First-principles data

Task: estimate the EAM (force field) result for Al2Cu3Co3 (Fmmm).
Answer: volume per atom 12.8 A^3/atom

Task: estimate the DFT (PBEsol) result for BiScO3 (R3c).
Answer: volume per atom 13.5 A^3/atom
Experimentally, BiScO3 (C2) has a volume of 13.73 Å³/atom (diffraction).

Task: estimate the PET-OMAD-S (machine-learned potential) result for AlInY6N8 (C2/m) (uniaxially strained by +1.5% along [100]).
Answer: volume per atom 13.4 A^3/atom

Q: What does MACE-MPA-0 (machine-learned potential) give for CeO2 (P4_2/mnm)?
A: The volume per atom is 16.0 A^3/atom.
As measured, CeO2 (Fm-3m) has a volume of 13.18 Å³/atom (298 K, diffraction).

Q: What does rev-vdW-DF2 give for MoTiSeTe3 (P3m1) (uniaxially strained by -1.5% along [11-20])?
A: The volume per atom is 24.9 A^3/atom.

Task: estimate the PET-MAD-S 1.6 (machine-learned potential) result for La2Ir2Ga3Sb3 (Cm) (+2% biaxial strain in the (001) plane).
Answer: volume per atom 23.3 A^3/atom

Task: estimate the rigid-ion Morse (force field) result for Ge3SiO8 (P2/m) (+0.8% isotropic strain within the (010) plane).
Answer: volume per atom 9.2 A^3/atom

Q: What does PET-MAD-S 1.6 (machine-learned potential) give for InPb2N (Cmcm)?
A: The volume per atom is 23.5 A^3/atom.